First-principles data

1. ZnCd2MgSe4 [Cm]: MACE-MPA-0+D3(BJ) (machine-learned potential) minimum optical phonon frequency ω_min at the Γ point (imaginary modes negative) 29.63 cm⁻¹
2. Sn2SbNbO6 [Amm2]: rev-vdW-DF2 length of lattice vector a 6.383 Å, unit-cell edge length b 3.822 Å, c-axis lattice parameter 13.60 Å, mass density 5.486 g cm⁻³, mean distance to the closest neighbouring atom 2.036 Å
3. In2Zr3Pb3N2 [P-4m2]: PET-MAD-S 1.6 (machine-learned potential) atomic volume 23.0 Å³ per atom
4. VNb3O8 [Cmmm], -1% uniaxial strain along [010]: DFT (r2SCAN) (remark: not the ground state) atomic volume 11.4 Å³ per atom
5. Ca2Mg4AsBi3 [Cm]: DFT-PBE atomic volume 28.9 Å³ per atom
6. GdRbCs2Cl6 [Fm-3m]: PBE+U largest single-site spin moment (m_max) 6.850 μB
7. AlInMgO4 [Imma]: MACE-MPA-0 (machine-learned potential) E_form -2.51 eV atom⁻¹
8. MgGe3O4 [P4mm]: revTPSS average electron effective mass 0.44 mₑ
9. Zr3PtS8 [R-3m]: hybrid DFT (HSE06) calculated E_g 1.25 eV
10. MoSSe, nanosheet: DFT-PBEsol (remark: doubtful) average electron effective mass 0.53 mₑ
11. Mg5HgO6 [C2/m]: DFT-PBE atomic volume 10.6 Å³ per atom
12. Al4Se3S [P3m1]: DFT (LDA) atomic volume 23.2 Å³ per atom
13. antifluorite Li2S: DFT-PBE mass density 1.647 g cm⁻³, mean distance to the closest neighbouring atom 2.469 Å, length of lattice vector a 5.701 Å, average S-site bond length (8 nearest neighbors) 2.469 Å [observed: density = 1.64 g/cm³ (cubic, 298 K), a = 5.71 Å (fluorite, X-ray diffraction)]
14. InPS4 [I-4], -2% biaxial strain in the (001) plane: PBE0@PBE calculated E_g 4.09 eV [observed: unstrained InPS4 (I-4): band gap = 3.44 eV]
15. B2 LaAg: DFT-PBE C44 21.72 GPa, Poisson's ratio (Voigt–Reuss–Hill average) 0.377, polycrystalline longitudinal sound velocity 3.071 km s⁻¹, shear sound speed (polycrystalline) 1.365 km s⁻¹, Debye characteristic temperature from elastic data 150.8 K [observed: C44 = 20.9 GPa (270 K, elastic constant measurement), Debye temperature = 125 K (cubic, calorimetric)]
16. Ti2LaKO6 [Amm2]: DFT-PBEsol bulk elastic modulus 164 GPa
17. Pt4MoZrSi6 [Pm]: PET-OMat-S (machine-learned potential) bulk elastic modulus 159 GPa
18. SnGeO4 [Cmmm]: rigid-ion Morse (force field) (remark: without LO-TO splitting) maximum zone-center phonon frequency (no LO-TO splitting) 917 cm⁻¹
19. AlSc3N4 [C2/m], +4.5% shear strain between [100] and [010]: DFT-PBE (remark: without LO-TO splitting) maximum zone-center phonon frequency (no LO-TO splitting) 663 cm⁻¹
20. Ge2InSbTe5 [P3m1], +1.6% uniaxial strain along [1-100]: rev-vdW-DF2 density of states within about 0.2 eV of the Fermi energy 0.325 states/eV per atom, strain energy 1.065 meV/atom, tension-positive uniaxial stress 0.690 GPa
21. Sn2Pb3Si3 [Pm], at 1.5 GPa: DFT (LDA) density of states within about 0.2 eV of the Fermi energy 0.329 states/eV per atom
22. FeSi-type RuSi [P213], -1.5% biaxial strain in the (001) plane: GW (G0W0 from PBE) (remark: doubtful: the step to a band edge, which was taken from another method's bands, may not hold here) calculated direct band gap 0.514 eV [observed: unstrained RuSi (P213): band gap = 0.26 eV (electrical transport)]
23. Cs3Sb2I9 [P-3m1], +1.6% biaxial strain in the (0001) plane: HSE06@PBE calculated E_g 2.03 eV [observed: unstrained Cs3Sb2I9 (layered perovskite, P-3m1): band gap = 2.05 eV]
24. B3P2Sb [Imm2]: DFT-PBE bulk elastic modulus 137 GPa